We ran PET-OMat-S (machine-learned potential) on cubic intermetallic TiWMoAl (F-43m) and found that its lowest zone-centre optic mode frequency (negative when imaginary) is 143.0 cm⁻¹.

We ran PBEsol on Cd4Se3Te (P3m1) (+3% uniaxial strain along [0001]) and found that its lowest zone-centre optic mode frequency (negative when imaginary) is 25.40 cm⁻¹.

When TaMoW2 (P2/m) is calculated with PBEsol, the lowest zone-centre optic mode frequency (negative when imaginary) is 145.9 cm⁻¹.

When orthorhombic Fe4Se3Te (Pmm2) is calculated with SevenNet-l3i5 (machine-learned potential), the lowest zone-centre optic mode frequency (negative when imaginary) is -56.98 cm⁻¹.

We ran SevenNet-0 (machine-learned potential) on half-Heusler BiNiSc (F-43m) (under biaxial strain of -0.8% in the (001) plane) and found that its lowest zone-centre optic mode frequency (negative when imaginary) is 137.6 cm⁻¹.

When monoclinic CoPt3Ge2Si2 (Pm) is calculated with MACE-MPA-0 (machine-learned potential), the lowest zone-centre optic mode frequency (negative when imaginary) is 53.79 cm⁻¹.

When ilmenite-type zinc metasilicate (R-3) is calculated with r²SCAN, the lowest zone-centre optic mode frequency (negative when imaginary) is 147.5 cm⁻¹, the mean high-frequency relative permittivity is 3.539, the directionally averaged long-wavelength refractive index is 1.881 and the birefringence (ne − no) is 0.025. In experiments on ZnSiO3 (amorphous), the refractive index is 1.65 (at 589 nm).

We ran PBE on tetragonal LuTaO4 (lutetium tantalate) (P-4m2) and found that its lowest zone-centre optic mode frequency (negative when imaginary) is -159.1 cm⁻¹, its mean high-frequency relative permittivity is 5.720, its directionally averaged long-wavelength refractive index is 2.392 and its birefringence (ne − no) is -0.295. Experiment gives LuTaO4 (M'-type fergusonite, P2/a, P2/c) an electronic permittivity of 4.18 (ceramic, 300 K, infrared reflectivity fit).

When CdHgTe2 (P3m1) (-3% uniaxial strain along [11-20]) is calculated with r²SCAN, the lowest zone-centre optic mode frequency (negative when imaginary) is 21.25 cm⁻¹.

When AgSbS2 (R-3m) is calculated with PBE, the lowest zone-centre optic mode frequency (negative when imaginary) is 54.67 cm⁻¹.

We ran MACE-MPA-0 (machine-learned potential) on ScInN2 (R-3m) (-3% uniaxial strain along [0001]) and found that its lowest zone-centre optic mode frequency (negative when imaginary) is 106.6 cm⁻¹.

We ran SevenNet-0 (machine-learned potential) on rhombohedral erbium tantalum carbide ErTaC2 (R-3m) and found that its lowest zone-centre optic mode frequency (negative when imaginary) is 102.2 cm⁻¹.

We ran PET-MAD-S 1.6 (machine-learned potential) on breithauptite (NiSb) (P63/mmc) (+2% biaxial strain in the (0001) plane, other dimensions held) and found that its lowest zone-centre optic mode frequency (negative when imaginary) is 112.8 cm⁻¹.

We ran LDA on orthorhombic intermetallic TiMo (Cmmm) (uniaxially strained by +1% along [010], zero transverse strain) and found that its lowest zone-centre optic mode frequency (negative when imaginary) is 181.8 cm⁻¹.

When tetragonal indium gallium selenide In3GaSe4 (I-42m) (under biaxial strain of +0.5% in the (001) plane) is calculated with LDA, the lowest zone-centre optic mode frequency (negative when imaginary) is -34.90 cm⁻¹.

When WSSe (P-3m1) (+0.75% uniaxial strain along [11-20]) is calculated with optB88-vdW, the lowest zone-centre optic mode frequency (negative when imaginary) is 23.20 cm⁻¹.

When trigonal tungsten rhenium oxide W2ReO9 (P-3m1) is calculated with MACE-MPA-0 (machine-learned potential), the lowest zone-centre optic mode frequency (negative when imaginary) is 74.12 cm⁻¹.

We ran PBE+D3(BJ) on TiS2 (P-3m1) and found that its lowest zone-centre optic mode frequency (negative when imaginary) is 164.6 cm⁻¹.

We ran SevenNet-l3i5 (machine-learned potential) on monoclinic magnesium scandium hafnium oxide MgSc6HfO12 (C2) and found that its lowest zone-centre optic mode frequency (negative when imaginary) is 35.59 cm⁻¹.

When monoclinic In2GeHfO7 (Cm) is calculated with MACE-MPA-0 (machine-learned potential), the lowest zone-centre optic mode frequency (negative when imaginary) is 78.83 cm⁻¹.

When rhombohedral copper scandium tin oxide CuScSn2O6 (R3) is calculated with rigid-ion Morse (force field), the lowest zone-centre optic mode frequency (negative when imaginary) is 77.42 cm⁻¹.

When tetragonal gallium aluminum nitride GaAlN2 (P4/mmm) (using the ScAlN2 cell parameters) is calculated with PBEsol, the lowest zone-centre optic mode frequency (negative when imaginary) is 162.2 cm⁻¹.

When HgZnSSe (P3m1) (+1.6% biaxial strain in the (0001) plane, other dimensions held) is calculated with PET-MAD-S 1.6 (machine-learned potential), the lowest zone-centre optic mode frequency (negative when imaginary) is 20.94 cm⁻¹.

When cubic intermetallic MnZr2Al (Fm-3m) is calculated with PET-OMat-S (machine-learned potential), the lowest zone-centre optic mode frequency (negative when imaginary) is 84.44 cm⁻¹.